Simulation summary

Q: What does rev-vdW-DF2 give for tetragonal GePbO<sub>2</sub> (P4mm)?
A: The E<sub>form</sub> is -1.23 eV atom⁻¹.

Task: estimate the PBEsol result for rhombohedral Fe<sub>2</sub>BiLaO<sub>6</sub> (R32) (at p = 5 GPa).
Answer: cell length a 5.409 Å, c 12.87 Å, calculated density 8.485 g/cm3, average nearest-neighbor distance ⟨d<sub>NN</sub>⟩ 2.013 Å, minimum first-shell distance around Fe 1.912 Å and d<sub>max</sub> from Fe to its first coordination shell 1.929 Å

Task: estimate the HSE06 result for trigonal LuYO<sub>3</sub> (P3m1) (+2.4% equibiaxial strain in (0001)).
Answer: computed minimum direct energy gap 5.696 eV

Task: estimate the PET-MAD-S 1.6 (machine-learned potential) result for hexagonal Ga<sub>2</sub>Sr (P6/mmm).
Answer: lowest zone-center optical phonon frequency (negative if imaginary) 92.39 cm^-1

Q: What does r2SCAN give for trigonal SnIn<sub>6</sub>Au<sub>2</sub> (P-3m1)?
A: The electronic density of states near the Fermi level (within about 0.4 eV) is 0.302 states/eV per atom.

Task: estimate the GFN1-xTB (tight binding) result for In4Al4NP7 (Cm).
Answer: Debye characteristic temperature from elastic data 331.7 K

Q: What does rev-vdW-DF2 give for hexagonal MoWS<sub>2</sub>Se<sub>2</sub> (P-6m2) (remark: doubtful)?
A: The hole effective mass (harmonic mean over directions) is 0.807 m0.

Q: What does PBE give for rhombohedral GaIn<sub>3</sub>O<sub>6</sub> (R3) (remark: doubtful)?
A: The hole effective mass (harmonic mean over directions) is 1.686 m0.

Task: estimate the PET-OMAD-S (machine-learned potential) result for cubic VTaK<sub>2</sub>O<sub>6</sub> (Fm-3m).
Answer: v<sub>L</sub> (polycrystal) 7.747 km s⁻¹, aggregate shear-wave velocity V<sub>S</sub> 4.562 km s⁻¹ and Debye characteristic temperature from elastic data 663.4 K

Task: estimate the WC result for tetragonal Ni<sub>2</sub>PdMn (I4/mmm).
Answer: electronic density of states near the Fermi level (within about 0.2 eV) 1.410 states/eV per atom, mean Fermi speed 2.019 10⁵ m/s, spin polarization ratio near the Fermi energy -32.62 % and maximum spin magnetic moment on a single atom 3.498 μ_B

Q: What does PBE+D3(BJ) give for trigonal V<sub>2</sub>Hf<sub>3</sub>Te<sub>10</sub> (P-3m1)?
A: The volume is 26.4 Å^3/atom.

Q: What does PBEsol give for NbWAsP3 (Cm) (at 16 GPa)?
A: The cell length a is 8.618 Å, the b lattice parameter is 3.106 Å, the c is 7.388 Å, the calculated density is 8.569 g/cm3, the average nearest-neighbor distance ⟨d<sub>NN</sub>⟩ is 2.379 Å and the minimum first-shell distance around W is 2.423 Å.

Q: What does r²SCAN+rVV10 give for orthorhombic AlLaO<sub>3</sub> (Imma)?
A: The computed energy band gap is 4.30 eV.
As measured, AlLaO3 (amorphous) has a band gap of 5.6 eV.

Q: What does PET-OMAD-S (machine-learned potential) give for trigonal SiPdGe (P31m)?
A: The volume is 16.0 Å^3/atom.

Q: What does SevenNet-l3i5+D3(BJ) (machine-learned potential) give for MgSn3O4 (Cm) (remark: doubtful: it relaxed to a cell whose proportions differ from the given one's by over 8%)?
A: The E<sub>form</sub> is -1.49 eV atom⁻¹.

Q: What does r2SCAN give for tetragonal InAgPt<sub>6</sub> (P4/mmm) (-2% equibiaxial strain in (110))?
A: The cell length a is 4.027 Å, the c is 7.792 Å, the calculated density is 18.33 g/cm3, the average nearest-neighbor distance ⟨d<sub>NN</sub>⟩ is 2.777 Å, the minimum first-shell distance around Ag is 2.777 Å and the d<sub>max</sub> from Ag to its first coordination shell is 2.917 Å.

Task: estimate the PBEsol result for cubic Hg<sub>3</sub>Na (Pm-3m).
Answer: E<sub>form</sub> -0.21 eV atom⁻¹

Q: What does PBE give for HfTaGe2Si2 (C2)?
A: The computed energy band gap is 0.00 eV.

Q: What does PBEsol give for tetragonal MoFeBa<sub>2</sub>Se<sub>6</sub> (I4/m) (at p = 4.5 GPa) (remark: doubtful)?
A: The ΔV/V is -6.977 %.

Task: estimate the PET-OMat-S (machine-learned potential) result for cubic Cd<sub>4</sub>SeS<sub>3</sub> (Pm-3m).
Answer: volume 21.6 Å^3/atom

Q: What does PBEsol give for orthorhombic BAl<sub>3</sub>Sb<sub>4</sub> (Pmm2) (at p = 4.5 GPa)?
A: The cell length a is 3.457 Å, the b lattice parameter is 5.344 Å, the c is 9.522 Å, the calculated density is 5.464 g/cm3, the average nearest-neighbor distance ⟨d<sub>NN</sub>⟩ is 2.508 Å and the minimum first-shell distance around Sb is 2.251 Å.

Q: What does PBEsol give for C54 TiGe<sub>2</sub> (Fddd) (-2.25% equibiaxial strain in (001))?
A: The volume is 15.0 Å^3/atom.
Measurements on unstrained TiGe2 (Fddd) find a volume of 15.97 Å³/atom (diffraction).

Q: What does GFN1-xTB (tight binding) give for trigonal Ge<sub>3</sub>Si (P3m1) (-1.5% equibiaxial strain in (0001))?
A: The energy difference ΔE with respect to the unstrained lattice is 5.316 meV atom⁻¹ and the direction-averaged in-plane stress σ<sub>ip</sub> (positive for tension) is -2.460 GPa.

Q: What does r2SCAN give for Ni3SnPbS2 (R-3m) (+3% biaxial strain in the (0001) plane)?
A: The volume is 17.5 Å^3/atom.